First-principles data

Formula, Symmetry, Case, Functional, Remark, Result, experimental value
Cr3CN(011) surface, "Cmcm, orthorhombic", -, r2SCAN, -, workfunction 3.75 eV, -
Zr2S, Pnnm, -, r2SCAN, -, shear modulus μ 70 GPa; modulus of elasticity 179 GPa, -
La8V7WO32(-111) surface, "P1, triclinic", -, PBEsol, may be polar, surface energy per unit area 0.48 J/m2, -
LiPb24O48, "P-4, tetragonal", no spin, r2SCAN, -, ρ 9.32 g cm⁻³; cohesive energy Ec 3.82 eV/atom; N(EF) 0.022 per eV per atom, -
In2(CN2)3, "R-3c, rhombohedral", -, HSE06, -, computed direct gap Eg^dir 3.39 eV; computed band-gap energy (incl. SOC) 3.39 eV, -
cubic ScB12(331) surface, -, -, r2SCAN+rVV10, -, surface energy per unit area 2.94 J/m2, -
Ta10Al6B, "P-31m, trigonal", -, r2SCAN, -, average volume per atom 16.3 A^3/atom, -
Sr2PoO, R-3m, -, HSE06, -, computed energy band gap 1.08 eV, -
KAg2PS4, "I-42m, tetragonal", permittivity: HSE06, an optimally tuned hybrid with spin-orbit coupling and HSE06's permittivity, -, computed energy band gap 2.91 eV, "band gap 2.92 eV (powder, optical absorption edge)"
Sr3Ta2O8, "C2/c, monoclinic", -, HSE06, -, heat of formation -3.07 eV/atom, -
CaNd3Pt8, "R3m, rhombohedral", -, r2SCAN, 4f moments left out, net spin moment 0.00 μB per atom, -
RbUI6, "R-3, rhombohedral", -, r2SCAN+rVV10, -, average volume per atom 43.8 A^3/atom, -
La2(SeO3)3, "Pnma, orthorhombic", -, r2SCAN, -, ρ 5.07 g cm⁻³; decomposition energy ΔEd (compound minus competing phases) -158 meV per atom; cohesive energy Ec 4.97 eV/atom, -
Sc2Fe3Si, "P6_3/mmc, hexagonal", -, r2SCAN, -, shear modulus μ 90 GPa; modulus of elasticity 217 GPa, -
Tl4GeS4, "Cc, monoclinic", -, HSE06, -, computed direct gap Eg^dir 2.66 eV, -
K2Ni(NO3)4(20-1) surface, "Cc, monoclinic", -, r2SCAN+rVV10, from the mean of two faces 0.8 eV apart, χ (semilocal DFT) 3.92 eV; semi-local DFT ionization potential (IP) 7.06 eV, -
Mg8Pt4B, "Fd-3m, cubic", -, r2SCAN, -, net spin moment 0.00 μB per atom, -
NaMgN, "P4/nmm, tetragonal", -, r2SCAN, -, B0 68 GPa, -
Zn3BeS4, "I-42m, tetragonal", -, r2SCAN, -, heat of formation -1.03 eV/atom, -
HfZn4, "Imma, orthorhombic", -, r2SCAN, -, average volume per atom 15.6 A^3/atom, -
AlB2-type TaB2, P6/mmm, -, "r2SCAN, Reuss's bound at 300 K", -, bulk modulus (Reuss bound) at 300 K calculated with r²SCAN 302.0 GPa, "bulk modulus 336.3 GPa (AlB2-type hexagonal, powder, equation of state from high-pressure X-ray diffraction)"
CdFeCl4, "P-42c, tetragonal", -, r2SCAN+U+rVV10, the magnetic order is undecided, maximum atomic magnetic moment μ_max 3.51 μB; Js 0.00 T; E(lowest non-FM order) − E(FM) 0.0 meV per magnetic atom, -
Ti6Ge5, Ibam, -, "r2SCAN, Reuss's bound at 300 K", -, bulk modulus (Reuss bound) at 300 K calculated with r²SCAN 131.8 GPa, -
Sc2SnS, "R-3m, rhombohedral", V_S (q = 0), r2SCAN+rVV10, -, vacancy-induced change in total magnetic moment 0.00 μB, -